First-principles data

| crystal | symmetry | theory | formation energy from the elements [eV/atom] | expt. |
|---|---|---|---|---|
| tetragonal intermetallic La$_{2}$ScAg$_{2}$ | P4/mbm, no. 127 | DFT (r2SCAN) | -0.2 | - |
| TlRu(HF2)F4 | P1 | DFT (r2SCAN) | -1.9 | - |
| monoclinic intermetallic FePd$_{6}$Cu$_{2}$ | C2/m, no. 12 | DFT (r2SCAN) | -0.1 | - |
| UV2O6 | P42/mnm | r2SCAN+U | -2.8 | - |
| trigonal In$_{2}$SiF$_{6}$ | P$\bar{3}$m1, no. 164 | DFT (r2SCAN) | -2.7 | - |
| IrPdSi2 | Pmc21 | DFT (r2SCAN) | -0.7 | - |
| orthorhombic intermetallic LaNbNi$_{2}$Sn$_{2}$ | Pmn2$_{1}$, no. 31 | DFT (r2SCAN) | -0.5 | - |
| monoclinic intermetallic PdPtIn | P2$_{1}$/m, no. 11 | DFT (r2SCAN) | -0.5 | - |
| orthorhombic calcium manganese nitride (Ca$_{2}$MnN$_{3}$) | Cmce, no. 64 | DFT (r2SCAN) | -1.0 | - |
| triclinic C$_{22}$H$_{32}$S$_{4}$ | P$\bar{1}$, no. 2 | r2SCAN+rVV10 | -0.1 | - |
| cubic barium strontium niobium oxide (BaSr$_{7}$Nb$_{8}$O$_{24}$) | Pm$\bar{3}$m, no. 221 | DFT (r2SCAN) | -3.1 | - |
| tetragonal Cr$_{5}$B$_{2}$P | I4/mcm, no. 140 | DFT (r2SCAN) | -0.4 | - |
| monoclinic CsCrP$_{2}$Se$_{2}$S$_{5}$ | C2, no. 5 | r2SCAN+rVV10 | -0.7 | - |
| monoclinic cesium uranium vanadium oxide (CsUV$_{3}$O$_{11}$) | P2$_{1}$/c, no. 14 | r2SCAN+rVV10 | -2.8 | - |
| orthorhombic Ga$_{2}$Se$_{2}$S | Imm2, no. 44 | r2SCAN+rVV10 | -0.7 | - |
| tetragonal intermetallic Ti$_{3}$Mn$_{2}$Ir | P4/mmm, no. 123 | DFT (r2SCAN) | -0.5 | - |
| hexagonal NdPO$_{4}$ | - | DFT (r2SCAN) | -3.2 | NdPO4 (monazite, P21/c): formation enthalpy = -1965 kJ/mol (powder, 298.15 K, high temperature drop solution calorimetry) |
| La2GaGe6 | C2/m | DFT (r2SCAN) | -0.5 | - |
| tetragonal intermetallic Sc$_{5}$RuPt$_{4}$ | P4/mmm, no. 123 | DFT (r2SCAN) | -1.2 | - |
| monoclinic calcium zinc germanide (Ca$_{3}$Zn$_{4}$Ge$_{2}$) | C2/m, no. 12 | DFT (r2SCAN) | -0.5 | - |
| Ba2CaB2S6 | C2/m | DFT (r2SCAN) | -1.6 | - |
| orthorhombic manganese phosphide (Mn$_{2}$P) | Pnma, no. 62 | DFT (r2SCAN) | -0.6 | - |
| tetragonal intermetallic V$_{2}$Ir$_{9}$Cu | P4/mmm, no. 123 | DFT (r2SCAN) | -0.3 | - |
| tetragonal Ti2Rh5ZnB2 | P4/mbm | DFT (r2SCAN) | -0.8 | - |